LaMoN₃ (space group Pmc2₁) by r2SCAN → hole eff. mass (directional harmonic avg.) 1.157 m0
SiO₂ (space group R32) by non-SCC DFTB (tight binding) → V/N 15.1 A^3/atom; vs lab value: SiO2 (P3121): volume = 12.62 Å³/atom (diffraction)
LaAu2AgAl2 (space group P-3m1), on the lattice of SrAu2AgAl2 by r2SCAN → phonon-induced electrical resistivity parallel to the basal plane at 300 K 16.41 uOhm cm, phonon resistivity ρ_ph parallel to c at T = 300 K 68.58 uOhm cm, electron-phonon coupling strength λ 0.519, electronic mean free path at T = 300 K 7.000 nm
MgTaNi₂ (space group Fm3̄m) by r2SCAN+rVV10 → near-Fermi-level density of states (DOS, window half-width ≈ 0.2 eV) 0.818 states/eV per atom, average v_F 3.410 10⁵ m/s
Ba₂Lu₂O₅ (space group P4/mmm), -3% biaxial strain in the (001) plane by MACE-MPA-0 (machine-learned potential) → V/N 17.0 A^3/atom
Mn4AlIn3 (space group I4/mmm) by MACE-MPA-0 (machine-learned potential) → v_t (polycrystal) 2.376 km s⁻¹, elastic Debye temperature θ_D 309.1 K
Ta₂Li (space group P2₁/m) by MACE-MPA-0 (machine-learned potential) → ΔH_f 0.28 eV/atom
NbMo2Se2Te4 (space group P3m1), -1.5% biaxial strain in the (0001) plane by LDA → near-Fermi-level density of states (DOS, window half-width ≈ 0.2 eV) 0.476 states/eV per atom
Ti₂W₂N₃ (space group I4/mmm) by r2SCAN+SOC → near-Fermi-level density of states (DOS, window half-width ≈ 0.2 eV) 0.337 states/eV per atom
Sr₂PdPtSn₆ (space group Amm2) by WC → calculated band-gap energy 0.00 eV
ordered Pb₂Ge₁.₅Si₁.₅ (space group Imm2) by MACE-MPA-0 (machine-learned potential) → wavenumber of the lowest-lying optical phonon at the Brillouin zone centre (negative if imaginary) 19.46 cm⁻¹
MgZn₄S₄Se (space group Imm2) by HISS+SOC → calculated band-gap energy 3.56 eV